{"formula": "ferroelectric LiTaO3", "sg": "R3c", "observed": "longitudinal speed of sound 6.19 km/s, transverse speed of sound 3.514 km/s (trigonal, 298 K, Hill average of single-crystal elastic constants), Debye temperature 452 K (single crystal, diffraction)", "xc": "DFT-LDA", "longitudinal elastic wave velocity [km/s]": 5.88, "shear-wave speed [km/s]": 3.51, "Debye temperature θ_D [K]": 533}
{"formula": "A15 Nb3Sn", "sg": "Pm-3n", "observed": "NbSn0.3333 (alloy, Pm-3n): formation enthalpy -21.59 kJ/mol (298 K, Knudsen effusion mass spectrometry at high temperature)", "xc": "HSEsol", "formation energy per atom [eV per atom]": -0.30}
{"formula": "monoclinic gallium oxide", "observed": "refractive index 1.93", "xc": "r2SCAN+D3", "remark": "of the electrons alone, at long wavelengths", "refractive index": 1.94, "optical birefringence": 0.0321}
{"formula": "geversite (platinum diantimonide)", "observed": "C11 260 GPa (pyrite, single crystal, 298 K, ultrasonic pulse-echo), C12 68 GPa (pyrite, single crystal, 298 K, ultrasonic pulse-echo)", "xc": "r2SCAN+D3", "G_iso [GPa]": 73.3, "polycrystalline Young's modulus E [GPa]": 184, "ν (polycrystalline)": 0.253, "elastic stiffness coefficient c11 [GPa]": 256, "elastic stiffness coefficient c12 [GPa]": 57.8, "elastic stiffness coefficient c13 [GPa]": 57.8}
{"formula": "Ga₄SnS₇", "sg": "Pc, no. 7", "observed": "a = 7.269, b = 6.361, c = 12.408 Å (293 K, X-ray diffraction, on the paper's own axes)", "xc": "HSE", "c lattice constant [Å]": 12.571}
{"formula": "spinel ZnCr₂Se₄", "observed": "saturation moment per atom 0.8571 μB (spinel, 2 K, magnetisation)", "xc": "r2SCAN+D4", "total magnetic moment per atom [Bohr magnetons per atom]": 0.86}
{"formula": "C15 ZrCo2", "sg": "Fd-3m", "observed": "formation enthalpy -107 kJ/mol (298 K, direct synthesis calorimetry)", "xc": "GGA-PBE", "formation energy per atom [eV per atom]": -0.33}
{"formula": "V", "sg": "Im-3m", "observed": "a = 3.03 Å (bcc)", "xc": "GGA-PBE", "cell length a [Å]": 2.996}
{"formula": "LiCuVO4", "sg": "Imma", "case": "on the r2SCAN structure", "xc": "HSE", "remark": "on the structure from r²SCAN", "optical dielectric constant": 4.23}
{"formula": "Bi4GeTe7", "sg": "P-3m1", "observed": "band gap 0.22 eV (0 K)", "xc": "r2SCAN0", "theoretical minimum vertical gap between the valence and conduction bands [eV]": 1.89}
{"formula": "antifluorite K2O", "sg": "Fm-3m", "observed": "formation enthalpy -363.2 kJ/mol, or -1.255 eV/atom (cubic, 298.15 K)", "xc": "PET-MAD (a learned potential that was trained on r2SCAN), at its own relaxed structure and not DFT's", "formation energy per atom [eV per atom]": -1.18}
{"formula": "NiPS3", "sg": "C2/m", "xc": "HSEsol", "cell volume per atom [Å^3/atom]": 19.0}
{"formula": "barium manganese arsenide", "sg": "I4/mmm, no. 139", "xc": "B3LYP", "cell volume per atom [Å^3/atom]": 25.2}
{"formula": "rhombohedral antimony telluride", "xc": "revPBE+D3", "elastic stiffness coefficient c33 [GPa]": 62.1, "elastic stiffness coefficient c44 [GPa]": 46.1, "elastic stiffness coefficient c66 [GPa]": 35.0}
{"formula": "delafossite cuprous ferrite", "observed": "volume 11.41 Å³/atom (diffraction)", "xc": "BLYP", "cell volume per atom [Å^3/atom]": 12.1}
{"formula": "YNiC2", "sg": "Amm2", "observed": "YNiC2 (Cm): Debye temperature 582 K (calorimetric, relaxation calorimetry)", "xc": "GGA-PBEsol", "longitudinal elastic wave velocity [km/s]": 7.20, "shear-wave speed [km/s]": 4.19, "Debye temperature θ_D [K]": 602}
{"formula": "A15 Nb3Pb", "sg": "Pm-3n", "observed": "formation enthalpy -41.6 kJ/mol (high-temperature direct synthesis calorimetry)", "xc": "PET-OMATPES (a learned potential that was trained on r2SCAN), at its own relaxed structure and not DFT's", "formation energy per atom [eV per atom]": 0.04}
{"formula": "cubic silicon hexaboride", "observed": "SiB6 (phase not stated): formation enthalpy -117 kJ/mol", "xc": "r²SCAN", "formation energy per atom [eV per atom]": 0.51}
{"formula": "A15 trivanadium silicide", "sg": "Pm3̄n, no. 223", "observed": "volume 13.15 Å³/atom (diffraction)", "xc": "PBE0", "cell volume per atom [Å^3/atom]": 12.7}
{"formula": "NaCl-type rubidium hydride", "observed": "a = 6.05 Å (powder, 300 K)", "xc": "GGA-PBEsol", "cell length a [Å]": 5.929}
{"formula": "cobalt triphosphide", "sg": "Im3̄, no. 204", "observed": "formation enthalpy -204.7 kJ/mol (298 K, relative to white phosphorus)", "xc": "rVV10", "formation energy per atom [eV per atom]": -0.45}
{"formula": "monticellite (calcium magnesium orthosilicate)", "sg": "Pnma, no. 62", "observed": "bulk modulus 113 GPa (olivine, single crystal, 300 K, isothermal, K' fixed at 4, natural sample with minor Fe, high-pressure X-ray diffraction)", "xc": "rVV10", "bulk elastic modulus [GPa]": 105}
{"formula": "NaClO3", "sg": "P213", "observed": "volume 14.24 Å³/atom (diffraction)", "xc": "revPBE", "cell volume per atom [Å^3/atom]": 16.5}
{"formula": "alpha-tellurium dioxide", "sg": "P4₁2₁2, no. 92", "case": "r2SCAN-optimized structure", "observed": "smallest direct gap 3.79 eV (alpha-TeO2 (paratellurite), powder, diffuse reflectance spectroscopy)", "xc": "LC-ωPBE", "theoretical minimum vertical gap between the valence and conduction bands [eV]": 9.27}
{"formula": "cubic SrF2", "sg": "Fm-3m", "observed": "longitudinal speed of sound 5.21 km/s (fluorite, polycrystal), transverse speed of sound 2.856 km/s (fluorite, 295 K, Hill average of single-crystal constants, ultrasonic pulse), Debye temperature 378 K (cubic, single crystal)", "xc": "r2SCAN+D3", "longitudinal elastic wave velocity [km/s]": 5.35, "shear-wave speed [km/s]": 2.88, "Debye temperature θ_D [K]": 380}
{"formula": "Tl2CdSnSe4", "sg": "I-42m", "case": "on the r2SCAN+rVV10 structure", "observed": "band gap 1.39 eV (optical)", "xc": "HSE", "theoretical bandgap [eV]": 1.12}
{"formula": "CrB-type YSi", "sg": "Cmcm", "observed": "a = 4.25 Å (on the paper's own axes)", "xc": "r2SCAN+rVV10", "cell length a [Å]": 4.276, "lattice parameter b [Å]": 10.535, "c lattice constant [Å]": 3.832}
{"formula": "zircon-type thulium phosphate", "observed": "highest zone-centre phonon 1065 cm⁻¹ (single crystal, 295 K, polarised Raman scattering)", "xc": "SCAN", "remark": "without LO-TO splitting", "highest optical phonon frequency at Γ [cm⁻¹]": 1073}
{"formula": "bromellite (beryllium oxide)", "observed": "bulk modulus 214 GPa (room temperature or extrapolated to static limit)", "xc": "HSEsol", "bulk elastic modulus [GPa]": 234}
{"formula": "Bi4Ge3O12", "sg": "I-43d", "observed": "C44 43.6 GPa (single crystal, 298 K)", "xc": "HSE06+D3", "elastic stiffness coefficient c33 [GPa]": 130, "elastic stiffness coefficient c44 [GPa]": 46.2, "elastic stiffness coefficient c66 [GPa]": 46.2}
{"formula": "Ta₄AlC₃ MAX phase", "observed": "bulk modulus 261 GPa (powder, anvil cell compression)", "xc": "vdW-DF2", "bulk elastic modulus [GPa]": 213}
{"formula": "C15 ytterbium dialuminide", "observed": "a = 7.877 Å (Cu2Mg type)", "xc": "HSE06+D3", "cell length a [Å]": 7.801}